When GeS (space group R3m, rhombohedral) is calculated with DFT (LDA), the theoretical energy band gap is 0.20 eV. As measured, GeS (orthorhombic) has a band gap of 1.6 eV (indirect). When a 2D sheet of ordered GaSe0.5S0.5 (both in-plane lattice constants changed by +1%) is calculated with PBE+D3(BJ), the theoretical energy band gap is 2.10 eV. We ran PBE+D4 on Ag2K3O2Rb3 (space group Pmmm, orthorhombic) (remark: doubtful: the gap is so narrow that the bands may be crossed or inverted) and found that its theoretical energy band gap is 0.10 eV. When Mg3Sb2 (space group Pn-3m, cubic) is calculated with GW (G0W0 from PBE), the theoretical energy band gap is 0.97 eV. As measured, Mg3Sb2 (P-3m1) has a band gap of 0.82 eV (0 K). We ran HSE06@PBE on CuAu-ordered GaP0.5As0.5 (space group P-4m2, tetragonal) and found that its theoretical energy band gap is 1.81 eV. In experiments on GaP0.5As0.5 (alloy, F-43m), the band gap is 2.0 eV (300 K). When Cr3Ge (space group Pm-3n, cubic) (-3% uniaxial deformation along [110]) is calculated with DFT (LDA), the theoretical energy band gap is 0.00 eV. Measurements on unstrained Cr3Ge (A15, Pm-3n) find a band gap of 0 eV (a metal, no gap). When Sc2O2S (space group I4/mmm) is calculated with DFT-HSE06, the theoretical energy band gap is 2.64 eV. When GaNO4 (space group I-4, tetragonal) is calculated with GW (G0W0 from PBE), the theoretical energy band gap is 6.90 eV. We ran DFT-r2SCAN on skutterudite LaP12Ru4 (biaxially strained by -0.8% in the (111) plane) and found that its theoretical energy band gap is 0.00 eV. When unstrained LaP12Ru4 (filled skutterudite, Im-3) is measured, the band gap is 0 eV (a metal, no gap). We ran GW (G0W0 from PBE) on HfO2 (space group P4_2/nmc, tetragonal) and found that its theoretical energy band gap is 6.28 eV. In experiments on HfO2 (phase not stated), the band gap is 5.9 eV. We ran DFT-HSE06 on In3BN4 (space group P3m1) and found that its theoretical energy band gap is 1.00 eV. When SnGeO4 (space group I41md) (+1.5% biaxial strain in the (001) plane) is calculated with DFT-PBEsol, the theoretical energy band gap is 0.95 eV. When ordered Sc0.8Al0.2N (space group Immm, orthorhombic) (biaxially strained by +1.5% in the (001) plane) is calculated with DFT-PBEsol (remark: doubtful: the gap is so narrow that the bands may be crossed or inverted), the theoretical energy band gap is 0.14 eV. When Al4CoIr (space group Cmmm, orthorhombic) (-0.75% uniaxial deformation along [100]) is calculated with AM05, the theoretical energy band gap is 0.00 eV. When AlN3Sc2 (space group Immm, orthorhombic) is calculated with rVV10, the theoretical energy band gap is 0.55 eV. We ran DFT-r2SCAN on Cl6LaPr (space group P-6, hexagonal) and found that its theoretical energy band gap is 1.20 eV. We ran DFT-PBE on Pb4Se5Sn (space group R-3m, rhombohedral) and found that its theoretical energy band gap is 0.23 eV. When cubic BaO3Ti (space group Pm-3m, cubic) (applied [001]–[110] shear of +5.4%) is calculated with GW (G0W0 from PBE), the theoretical energy band gap is 2.86 eV. Experiment gives unstrained BaO3Ti (Pm-3m) a band gap of 3.41 eV (thermal gap from high-temperature equilibrium conductivity (above 600 C), conductivity minimum vs PO2). We ran GW (G0W0 from PBE) on Hg2MgS3 (space group P3m1, trigonal) and found that its theoretical energy band gap is 0.77 eV. When a 2D sheet of MoSe2 (both in-plane lattice constants changed by -2%) is calculated with HSE06@PBE, the theoretical energy band gap is 2.01 eV. When Au2In3Sn (space group R3m, rhombohedral) is calculated with DFT-r2SCAN, the theoretical energy band gap is 0.00 eV. We ran HSE06@PBE on K2Se5 (space group P212121) and found that its theoretical energy band gap is 1.78 eV. When rocksalt CaTe (space group Fm-3m, cubic) is calculated with GW (G0W0 from PBE), the theoretical energy band gap is 2.97 eV. Experimentally, CaTe (Fm-3m) has an optical gap of 4.1 eV. When hexagonal CsMgCl3 (space group P63/mmc) is calculated with HSE03, the theoretical energy band gap is 6.21 eV. In experiments on it, the band gap is 8.5 eV. We ran WC on AgCu2Sn (space group P4/mmm, tetragonal) and found that its theoretical energy band gap is 0.00 eV. When In2O3 (space group P3_121, trigonal) (biaxially strained by +1% in the (11-20) plane) is calculated with RPBE, the theoretical energy band gap is 0.38 eV. When unstrained In2O3 (bixbyite) is measured, the band gap is 2.9 eV (direct, dipole-forbidden). We ran DFT-PBEsol on AuBiOSe (space group R3m, rhombohedral) and found that its theoretical energy band gap is 0.00 eV. When Pb3Se4Sn (space group P4/mmm, tetragonal) is calculated with revPBE, the theoretical energy band gap is 0.00 eV. When OsSbSe (space group P2_1/c, monoclinic) (biaxially strained by +1.6% in the (001) plane) is calculated with PW91, the theoretical energy band gap is 1.10 eV. When ordered W0.5Mo0.5Te2 (space group Pmma, orthorhombic) is calculated with PBE0@PBE, the theoretical energy band gap is 1.80 eV. When Sn3Ge3N8 (space group P-6) is calculated with HSE06@PBE, the theoretical energy band gap is 2.00 eV. When MnSn2Sr (space group I4/mmm, tetragonal) is calculated with DFT-r2SCAN (remark: not the ground state), the theoretical energy band gap is 0.00 eV.